Computed values

| Formula | Space group | Case | Theory | Remark | Result | expt. |
|---|---|---|---|---|---|---|
| Nb4C3N | Fmm2 | - | MACE-MPA-0 (machine-learned potential) | - | K0 316 GPa | - |
| Au3TaSe4 | P-43m | - | HSE06 | - | enthalpy of formation -0.42 eV/atom | - |
| Zr3GeO8 | I-42m | (110) biaxial strain, ε = -1% | rigid-ion Morse (force field) | - | E_strained − E_unstrained 2.401 meV per atom; mean in-plane stress σ∥ (positive = tensile) -3.580 GPa | - |
| W5Mo | P4/mmm | on the lattice of Nb5Mo | PBEsol | - | electrical resistivity at 300 K 8.3 μΩ cm | - |
| rubidium dibromoiodide | P63/mmc | - | PBEsol | - | mean electronic dielectric constant ε∞ 2.835; orientationally averaged refractive index in the long-wavelength limit 1.684; extraordinary minus ordinary refractive index 0.594 | - |
| platinum(II) sulfide | P42/m | ε_[110] = -3%, uniaxial | PET-MAD-S 1.6 (machine-learned potential) | - | volume 17.0 Å³ per atom | unstrained PtS (P42/mmc): volume 18.36 Å³/atom (diffraction) |
| Ti4PdAg | Cmmm | - | HSE06 | - | density of electronic states g(E) within roughly 0.2 eV on either side of the Fermi level 0.412 states/eV per atom | - |
| Cu2Sc2STe3 | C2 | under biaxial strain of +1.5% in the (100) plane, other dimensions fixed | PBEsol | - | E_strained − E_unstrained 3.957 meV per atom; mean in-plane stress σ∥ (positive = tensile) 1.833 GPa | - |
| nickel orthosilicate spinel | - | - | MACE-MPA-0 (machine-learned potential) | - | volume 9.6 Å³ per atom | volume 9.30 Å³/atom (296 K, diffraction) |
| Hg2Zn3Se4Te | R3m | at 6 GPa | PBEsol | - | calculated energy band gap 0.00 eV | - |
| GaAsS4 | I-4 | at 3 GPa | r²SCAN | without LO-TO splitting | highest-frequency Γ mode without LO–TO splitting 418 1/cm | - |
| Ca2CdNi2 | Immm | - | r²SCAN | - | density of electronic states g(E) within roughly 0.2 eV on either side of the Fermi level 0.513 states/eV per atom | - |